{"compound": "BaInAl3", "space_group": "F222", "method": "r2SCAN", "lattice constant a [Å]": 6.622, "unit-cell parameter b [Å]": 6.649, "unit-cell edge length c [Å]": 11.43, "ρ [g/cm^3]": 4.397, "avg. NN distance rNN [Å]": 2.897, "mean bond length at the In site for 4-fold coordination [Å]": 2.799}
{"compound": "Ti2Co", "space_group": "I4/mcm", "method": "PBEsol+DMFT", "maximum long-time d-shell magnetic moment in the paramagnetic phase [μB]": 0.180, "largest instantaneous d-electron local moment [μB]": 1.651, "QP mass enhancement": 1.247}
{"compound": "WPdSi2", "space_group": "P4/mmm", "method": "PET-OMAD-S (machine-learned potential)", "bulk modulus B0 [GPa]": 199}
{"compound": "GaAlB2Sb4", "space_group": "Pmm2", "method": "r2SCAN", "remark": "without LO-TO splitting", "maximum zone-center phonon frequency (no LO-TO splitting) [cm^-1]": 528}
{"compound": "EuLaZn3In", "space_group": "P3m1", "method": "r2SCAN", "bulk modulus B0 [GPa]": 45}
{"compound": "CuHf3N4", "space_group": "Pm-3m", "method": "BEEF-vdW", "VRH Poisson's ratio": 0.264, "polycrystalline longitudinal sound velocity [km/s]": 6.015, "aggregate shear-wave velocity VS [km/s]": 3.404, "Debye temperature from elastic constants [K]": 501.4}
{"compound": "KLiHgF6", "space_group": "P312", "method": "r2SCAN", "remark": "without LO-TO splitting", "maximum zone-center phonon frequency (no LO-TO splitting) [cm^-1]": 463}
{"compound": "Pb2GeTe2F2", "space_group": "P-4m2", "method": "HSE06", "ΔHf [eV per atom]": -1.04}
{"compound": "RuCo2Ni2", "space_group": "C2/m", "method": "HSE06", "remark": "doubtful: the cell isn't fully relaxed", "computed band gap Eg [eV]": 0.00}
{"compound": "HgSnSe", "space_group": "P3m1", "method": "LDA", "bulk modulus B0 [GPa]": 40}
{"compound": "A15 V3As", "method": "HISS", "computed band gap Eg [eV]": 0.00, "observed": "band gap = 0 eV (A15, a metal, no gap)"}
{"compound": "ZrPt6Si4", "space_group": "P-6m2", "method": "MACE-MPA-0 (machine-learned potential)", "stiffness matrix element C44 [GPa]": 44.18, "VRH Poisson's ratio": 0.407, "polycrystalline longitudinal sound velocity [km/s]": 4.263, "aggregate shear-wave velocity VS [km/s]": 1.684, "Debye temperature from elastic constants [K]": 228.1}
{"compound": "TaHfMo2P4", "space_group": "Amm2", "method": "r2SCAN", "ρ [g/cm^3]": 8.988, "avg. NN distance rNN [Å]": 2.482, "lattice constant a [Å]": 3.299, "unit-cell parameter b [Å]": 6.554, "unit-cell edge length c [Å]": 11.54, "mean Hf-site bond distance (CN = 6) [Å]": 2.578}
{"compound": "TaNb2Mo2Rh", "space_group": "I4mm", "system": "at 4 GPa", "method": "r2SCAN", "ΔV/V0 [%]": -1.671}
{"compound": "rhombohedral LaGaO3", "space_group": "R-3c", "method": "HSE06", "cell volume per atom [Å³ per atom]": 11.8, "observed": "volume = 11.91 Å³/atom (diffraction)"}
{"compound": "CdGaAlSeS2Te", "space_group": "P1", "system": "in the unit cell of MgGaAlSeS2Te", "method": "r2SCAN", "computed band gap Eg [eV]": 2.14}